First-principles data

| crystal | symmetry | system | theory | remark | result | experiment |
|---|---|---|---|---|---|---|
| Hf | Fm-3m | - | DFT (PBEsol) | - | DOS within ~0.2 eV of E$_{F}$ 1.425 states/eV per atom; ⟨v$_{F}$⟩ 4.777 10⁵ m/s; ħω_p (directional average) 6.595 eV; orientation-averaged ρλ product 5.911 10⁻¹⁶ Ω m²; structural energy difference ΔE relative to the hcp phase 68.40 meV/atom | - |
| tetragonal NiCoSi$_{2}$ | P4/mmm | - | DFT (LDA) | - | DOS within ~0.2 eV of E$_{F}$ 0.515 states/eV per atom; ⟨v$_{F}$⟩ 3.995 10⁵ m/s | - |
| trigonal BeSnS$_{2}$ | P3m1 | lattice fixed to that of BeZnS$_{2}$ | DFT (LDA) | - | DOS within ~0.2 eV of E$_{F}$ 0.303 states/eV per atom | - |
| Ti2MoRu | P4/mmm | - | DFT (LDA) | - | DOS within ~0.2 eV of E$_{F}$ 0.770 states/eV per atom; ⟨v$_{F}$⟩ 4.930 10⁵ m/s | - |
| HfRuPdSi2 | I-4m2 | on the lattice of HfRuNiSi2 | DFT (r2SCAN) | - | DOS within ~0.2 eV of E$_{F}$ 0.332 states/eV per atom | - |
| tetragonal TaRuCo$_{2}$ | P4/mmm | - | DFT (PBE) | - | DOS within ~0.2 eV of E$_{F}$ 1.066 states/eV per atom; ⟨v$_{F}$⟩ 3.103 10⁵ m/s; Hill shear modulus 129.1 GPa; Hill-averaged Young's modulus 331.4 GPa; stiffness matrix element C11 366.2 GPa; stiffness matrix element C12 230.4 GPa | - |
| tetragonal NiAgCu$_{2}$ | P4/mmm | - | DFT (PBE) | - | DOS within ~0.2 eV of E$_{F}$ 0.523 states/eV per atom | - |
| tetragonal Na$_{2}$Au | I4/mcm | - | PBEsol+D3(BJ) | - | DOS within ~0.2 eV of E$_{F}$ 0.285 states/eV per atom | - |
| tetragonal Hf$_{4}$CN$_{2}$ | I4/mmm | - | optB88-vdW | - | DOS within ~0.2 eV of E$_{F}$ 0.477 states/eV per atom | - |
| α-Ti | - | (0001) in-plane biaxial strain of -0.8% | DFT (PBEsol) | - | DOS within ~0.2 eV of E$_{F}$ 1.058 states/eV per atom; ⟨v$_{F}$⟩ 2.595 10⁵ m/s; ħω_p (directional average) 3.916 eV; ab-plane unscreened plasma frequency 3.845 eV; ħω_p,c 4.054 eV; orientation-averaged ρλ product 11.43 10⁻¹⁶ Ω m² | unstrained Ti (P63/mmc): plasma energy 2.52 eV (Drude fit by eye to infrared optical constants) |
| TaAl2 | I4/mmm | - | DFT (r2SCAN) | - | DOS within ~0.2 eV of E$_{F}$ 0.621 states/eV per atom; ⟨v$_{F}$⟩ 5.301 10⁵ m/s; ħω_p (directional average) 6.345 eV; ab-plane unscreened plasma frequency 6.123 eV; ħω_p,c 6.765 eV; orientation-averaged ρλ product 8.495 10⁻¹⁶ Ω m² | - |
| tetragonal LaIrSi$_{3}$ | I4mm | - | DFT (PBEsol) | - | DOS within ~0.2 eV of E$_{F}$ 0.324 states/eV per atom; ħω_p (directional average) 3.966 eV; ab-plane unscreened plasma frequency 4.004 eV; ħω_p,c 3.889 eV; orientation-averaged ρλ product 18.75 10⁻¹⁶ Ω m²; ab-plane ρ × λ 18.79 10⁻¹⁶ Ω m² | - |
| orthorhombic YNiC$_{2}$ | Amm2 | - | DFT (PBE) | - | DOS within ~0.2 eV of E$_{F}$ 0.321 states/eV per atom; ⟨v$_{F}$⟩ 3.546 10⁵ m/s | - |
| LaIn3 | Pm-3m | - | DFT (LDA) | doubtful | DOS within ~0.2 eV of E$_{F}$ 0.562 states/eV per atom; ⟨v$_{F}$⟩ 4.732 10⁵ m/s | - |
| α-Sn | Fd$\bar{3}$m | at 1 GPa | PBE+D3(BJ) | - | DOS within ~0.2 eV of E$_{F}$ 0.053 states/eV per atom | - |
| rock salt TiC | Fm$\bar{3}$m | - | rVV10 | - | DOS within ~0.2 eV of E$_{F}$ 0.151 states/eV per atom; ⟨v$_{F}$⟩ 5.626 10⁵ m/s; ħω_p (directional average) 3.538 eV; orientation-averaged ρλ product 23.79 10⁻¹⁶ Ω m² | - |
| rock salt LaTe | - | (111) in-plane biaxial strain of -4.5% | WC | - | DOS within ~0.2 eV of E$_{F}$ 0.601 states/eV per atom; ⟨v$_{F}$⟩ 6.860 10⁵ m/s | - |
| tetragonal ZrVN | P4/nmm | lattice fixed to that of TaVN | DFT (PBEsol) | - | DOS within ~0.2 eV of E$_{F}$ 0.434 states/eV per atom; ħω_p (directional average) 5.274 eV; ab-plane unscreened plasma frequency 5.454 eV; ħω_p,c 4.893 eV; orientation-averaged ρλ product 10.54 10⁻¹⁶ Ω m²; ab-plane ρ × λ 10.32 10⁻¹⁶ Ω m² | - |
| perovskite-type Sc$_{3}$InB | - | - | DFT (LDA) | - | DOS within ~0.2 eV of E$_{F}$ 0.966 states/eV per atom | - |
| SrPd2Ge2 | I4/mmm | on the lattice of CaPd2Ge2 | DFT (PBEsol) | - | DOS within ~0.2 eV of E$_{F}$ 0.570 states/eV per atom | - |
| orthorhombic Mo$_{2}$IrCu | Pmm2 | - | r2SCAN+D3(BJ)-ATM | - | DOS within ~0.2 eV of E$_{F}$ 0.658 states/eV per atom; ⟨v$_{F}$⟩ 4.144 10⁵ m/s | - |
| δ′-NbN | - | (0001) in-plane biaxial strain of +1.2% | DFT (PBEsol) | - | DOS within ~0.2 eV of E$_{F}$ 0.218 states/eV per atom; ⟨v$_{F}$⟩ 4.815 10⁵ m/s; ħω_p (directional average) 3.624 eV; ab-plane unscreened plasma frequency 3.375 eV; ħω_p,c 4.076 eV; orientation-averaged ρλ product 19.32 10⁻¹⁶ Ω m² | NbN (Fm-3m): plasma energy 9.15 eV (film, Drude-Lorentz fit to a published dielectric function), plasma energy 8.89 eV (film, Drude-Lorentz fit to a published dielectric function) |
| NiAs-type SnCu | - | at 2 GPa | vdW-DF-cx | - | DOS within ~0.2 eV of E$_{F}$ 0.313 states/eV per atom; ⟨v$_{F}$⟩ 11.53 10⁵ m/s | - |
| tetragonal YC$_{2}$ | - | -3% uniaxial deformation along [001], cell otherwise fixed | DFT (PBEsol) | - | DOS within ~0.2 eV of E$_{F}$ 0.236 states/eV per atom; ⟨v$_{F}$⟩ 9.976 10⁵ m/s; ħω_p (directional average) 7.224 eV; ab-plane unscreened plasma frequency 6.642 eV; ħω_p,c 8.265 eV; orientation-averaged ρλ product 10.06 10⁻¹⁶ Ω m² | - |